Computed values

With MACE-MPA-0+D3(BJ) (machine-learned potential), we obtain for Si₃CO₈ in C2/m, no. 12 (P = 4 GPa) an average volume per atom of 7.7 Å3/atom.

With GGA-PBEsol, we obtain for CdCoO₂ in Pmc2₁, no. 26 (ferromagnetic) an average volume per atom of 13.5 Å3/atom.

Calculations on Ba3ZrTi2O9 in Amm2 (+2% biaxial strain in the (001) plane) with GGA-PBEsol yield an average volume per atom of 13.6 Å3/atom.

With GGA-PBEsol, we obtain for In2TlScI6 in Fm-3m (at 8 GPa) an average volume per atom of 33.8 Å3/atom.

Calculations on Ti₂GeO₆ in C222, no. 21 with rigid-ion Morse (force field) yield an average volume per atom of 18.5 Å3/atom.

As measured, unstrained CdS (F-43m) has a volume of 24.81 Å³/atom (diffraction). With GGA-PBEsol, we obtain for CdS in P6₃/mmc, no. 194 (+2% strain applied along the [112̄0] axis) an average volume per atom of 20.2 Å3/atom.

Calculations on RuPtNi₂Ge₄ in Pm, no. 6 (biaxial ε_∥ = +1.2%, (001) plane) with GGA-PBEsol yield an average volume per atom of 14.6 Å3/atom.

Calculations on ordered Cd₀.₂Zn₀.₈Se in I4̄m2, no. 119 (-2% strain applied along the [001] axis) with GGA-PBE yield an average volume per atom of 24.6 Å3/atom.

Calculations on IrOTe in P3m1 with GGA-PBEsol yield an average volume per atom of 16.4 Å3/atom.

Calculations on Si5Ge3 in P-43m with GFN1-xTB (tight binding) yield an average volume per atom of 22.8 Å3/atom.

With MACE-MPA-0 (machine-learned potential), we obtain for Zr₂SiPb in Pmn2₁, no. 31 an average volume per atom of 21.4 Å3/atom.

Calculations on MgSnSeTe in P4/mmm, no. 123 (-0.75% strain applied along the [110] axis) with PET-OMat-S (machine-learned potential) yield an average volume per atom of 27.3 Å3/atom.

With SevenNet-l3i5 (machine-learned potential), we obtain for Co₂WTeO₈ in P2, no. 3 an average volume per atom of 11.5 Å3/atom.

With MACE-MPA-0+D3(BJ) (machine-learned potential), we obtain for HfGeTi₂O₈ in Pmm2, no. 25 an average volume per atom of 11.6 Å3/atom.

With PET-MAD-S 1.6 (machine-learned potential), we obtain for WTiC₂ in Pmm2, no. 25 an average volume per atom of 10.5 Å3/atom.

With PET-OMat-S (machine-learned potential), we obtain for ordered Ti₀.₅Hf₀.₅ in Pmm2, no. 25 an average volume per atom of 19.8 Å3/atom.

With PET-OMAD-S (machine-learned potential), we obtain for ScPb₂SbS₆ in Fm3̄m, no. 225 an average volume per atom of 23.4 Å3/atom.

Calculations on GeSc2Se2Te2 in I-4m2 with GGA-PBE yield an average volume per atom of 26.7 Å3/atom.

In experiments on LaGaO3 (R-3c), the volume is 11.91 Å³/atom (diffraction). With PBE+D3, we obtain for rhombohedral LaGaO₃ in R3̄c, no. 167 an average volume per atom of 12.1 Å3/atom.

Calculations on CsCuTiN2 in P-4m2 with PET-MAD-S 1.6 (machine-learned potential) yield an average volume per atom of 17.8 Å3/atom.

With GGA-PBEsol, we obtain for Mg₂LiPd₃In₂ in P4̄m2, no. 115 an average volume per atom of 16.8 Å3/atom.

With GGA-PBE, we obtain for Er₃NiGaS₇ in P6₃, no. 173 an average volume per atom of 20.0 Å3/atom.

In the lab, ScH2 (Fm-3m) shows a volume of 9.12 Å³/atom (diffraction). Calculations on fcc ScH₂ with GGA-PBE yield an average volume per atom of 9.0 Å3/atom.

With GGA-PBE, we obtain for Ta3SbO10 in Pm an average volume per atom of 14.1 Å3/atom.